Simulation summary

optB88-vdW gives orthorhombic TiMoB3 in No. 63 a DOS within ~0.2 eV of EF of 0.403 states/eV per atom.
HSE06@PBE predicts that monoclinic SnSi3O8 in No. 12 ((100)-plane biaxial strain: +1%, cell clamped out of plane) has a computed direct band gap of 5.166 eV.
PBEsol predicts that GaBAsSb in R3m has an average vF of 9.107 10⁵ m/s.
PBE predicts that delta′-NbN in No. 194 (uniaxially strained by +2.4% along [0001], zero transverse strain) (remark: without LO-TO splitting) has a highest optical phonon frequency at Γ of 601 cm^-1.
PBEsol predicts that edgarbaileyite (Hg6Si2O7) (uniaxial strain ∥ [010]: -0.5%) has a hole effective mass (harmonic mean over directions) of 0.741 mₑ.
WC gives monoclinic Cs2FeGaS4 in No. 5 ((001)-plane biaxial strain: +3%, cell clamped out of plane) a net magnetic moment μ of 0.00 μB/atom.
revPBE predicts that tetragonal TaWCN in No. 123 has a DOS within ~0.2 eV of EF of 0.503 states/eV per atom and an average vF of 6.578 10⁵ m/s.
PBEsol gives monoclinic MgZnSe2 in No. 8 ((100)-plane biaxial strain: +1.6%, cell clamped out of plane) a hole effective mass (harmonic mean over directions) of 0.428 mₑ, a ΔE vs. the undeformed cell of 4.461 meV per atom and a mean biaxial stress (tension positive) of 1.886 GPa.
revPBE gives rhombohedral Sc2In2BN5 in No. 160 a hole effective mass (harmonic mean over directions) of 0.677 mₑ.
rigid-ion Morse (force field) predicts that orthorhombic Ba2SrTi3O9 in No. 65 (remark: without LO-TO splitting) has a highest optical phonon frequency at Γ of 694 cm^-1.
LDA gives monoclinic ZrSnSe4 in No. 10 a formation energy from the elements of -0.82 eV atom⁻¹.
PBEsol predicts that rhombohedral ScSbSe2Te in No. 160 (remark: doubtful: the gap is so narrow that the bands may be inverted) has a CBM effective mass of 0.72 mₑ.
PBEsol gives tetragonal CuInSn2P4 in No. 82 an average volume per atom of 23.1 Å³ per atom.
PBE predicts that Al2TeO6 in P42/mnm has a CBM effective mass of 0.38 mₑ.
AM05 predicts that Cr3Mo3CN5 in P3m1 has a computed Eg of 0.00 eV.
PET-MAD-S 1.6 (machine-learned potential) predicts that orthorhombic BeTiCTe in No. 24 (remark: doubtful: it relaxed to a cell whose proportions differ from the given one's by over 8%) has a formation energy from the elements of -0.07 eV atom⁻¹.
PBE0 predicts that cubic SrTiO3 (biaxially strained by +1% in the (110) plane) has a computed direct band gap of 4.255 eV. In the lab, unstrained SrTiO3 (cubic perovskite, Pm-3m) shows a smallest direct gap of 3.75 eV (Γ-Γ).
rev-vdW-DF2 predicts that tetragonal BiFeO3 in No. 99 has an average volume per atom of 13.1 Å³ per atom. Measurements on BiFeO3 (R3c) find a volume of 12.40 Å³/atom (10 K, diffraction).
mBJ gives tetragonal AlNbO4 in No. 115 (under an applied pressure of 12 GPa) a computed direct band gap of 3.214 eV.
r2SCAN gives wurtzite-derived ZnSiN2 (uniaxially strained by +1.5% along [100], zero transverse strain) an average nearest-neighbour interatomic distance of 1.820 Å, a d_min(N–first shell) of 1.740 Å and a largest N–ligand distance in the first coordination shell of 1.761 Å.
PBE+D3(BJ) predicts that monoclinic W2Mo2S3Se5 in No. 6 (biaxially strained by -2.4% in the (001) plane) has a largest W–ligand distance in the first coordination shell of 2.525 Å and a perpendicular strain ε⊥ along the (001) normal of 0.910 %.
r²SCAN+D3(BJ) predicts that monoclinic VMo3Te2S6 in No. 6 has a DOS within ~0.4 eV of EF of 0.345 states/eV per atom.
PBE predicts that Y2CoGa8 in P4/mmm (-2% uniaxial strain along [001]) has a unit-cell edge length a of 4.268 Å, a unit cell dimension c of 10.93 Å, a mass density of 6.629 g/cm³, an average nearest-neighbour interatomic distance of 2.757 Å, a d_min(Ga–first shell) of 2.487 Å and a largest Ga–ligand distance in the first coordination shell of 3.018 Å. Experimentally, unstrained Y2CoGa8 (tetragonal Ho2CoGa8 type, P4/mmm) has a = 4.249, c = 11.053 Å (powder XRD).
PBE0@PBE gives hexagonal MoSSe in No. 187 (uniaxial strain ∥ [0001]: -1%) a computed direct band gap of 2.172 eV.